## YScV2O8 [I-4], -0.75% biaxial strain in the (001) plane
DFT (LDA) results
cell volume per atom: 10.5 A^3/atom

## NbVN2 [Imm2, No. 44]
SevenNet-l3i5 (machine-learned potential) results
cell volume per atom: 10.0 A^3/atom

## rock-salt lead(II) selenide, +2.4% biaxial strain in the (110) plane
GFN1-xTB (tight binding) results
cell volume per atom: 26.7 A^3/atom
lab value: unstrained PbSe (Fm-3m): volume = 28.67 Å³/atom (298 K, diffraction)

## TaVGa [Imma]
HSE12s results
cell volume per atom: 15.0 A^3/atom

## NdCuP2 [I-4m2, No. 119]
PET-OMat-S (machine-learned potential) results
cell volume per atom: 18.8 A^3/atom

## TaWMo4 [P-3m1, No. 164]
GAM results
cell volume per atom: 16.1 A^3/atom

## ZnAl5 [P-1, No. 2]
MACE-MPA-0 (machine-learned potential) results
remark: doubtful
cell volume per atom: 16.3 A^3/atom

## BaAgO2 [P4/mmm, No. 123]
DFT (r2SCAN) results
cell volume per atom: 16.7 A^3/atom

## Zn3Se2Te [P3m1, No. 156]
DFT (r2SCAN) results
cell volume per atom: 24.7 A^3/atom

## MgCd2S3 [Immm]
DFT-PBEsol results
cell volume per atom: 19.0 A^3/atom

## BaScSiF [P4/nmm, No. 129], +1.5% biaxial strain in the (100) plane
hybrid DFT (HSE06) results
cell volume per atom: 25.8 A^3/atom

## Sn2Sb2Te2Se3 [Cm]
PBEsol+D3(BJ) results
cell volume per atom: 27.5 A^3/atom

## Zr2TiS3H3I3 [Cm, No. 8]
r2SCAN+D3(BJ)-ATM results
cell volume per atom: 19.1 A^3/atom

## PdSiS3 [C2/m, No. 12]
r2SCAN+rVV10 results
cell volume per atom: 20.7 A^3/atom

## Tl3VSe4 [I-43m]
DFT-PBEsol results
cell volume per atom: 28.1 A^3/atom

## Ti2V3C4 [C2/m, No. 12]
DFT (r2SCAN) results
cell volume per atom: 10.3 A^3/atom

## copper aluminum telluride [Pm, No. 6], at 1 GPa
rVV10 results
cell volume per atom: 26.0 A^3/atom

## Ga2Al3S8 [C2/m, No. 12]
MACE-MPA-0 (machine-learned potential) results
cell volume per atom: 19.3 A^3/atom

## Hf6PtAl2 [P-62m, No. 189], at 6 GPa
PET-MAD-S 1.6 (machine-learned potential) results
cell volume per atom: 19.1 A^3/atom

## BaCu2S2 [I41/amd]
hybrid DFT (HSE06) results
cell volume per atom: 25.4 A^3/atom
lab value: BaCu2S2 (Pnma): volume = 19.67 Å³/atom (diffraction)

## Ti3GaC2 MAX phase
PET-MAD-S 1.6 (machine-learned potential) results
cell volume per atom: 12.6 A^3/atom

## YSc2Ga2N5 [R-3m]
PET-OMAD-S (machine-learned potential) results
cell volume per atom: 11.0 A^3/atom

## MgGeP2 [P-4m2]
DFT-PBEsol results
cell volume per atom: 21.8 A^3/atom

## ordered ScSi0.25Ge0.75 [Cm, No. 8]
PET-OMAD-S (machine-learned potential) results
cell volume per atom: 18.3 A^3/atom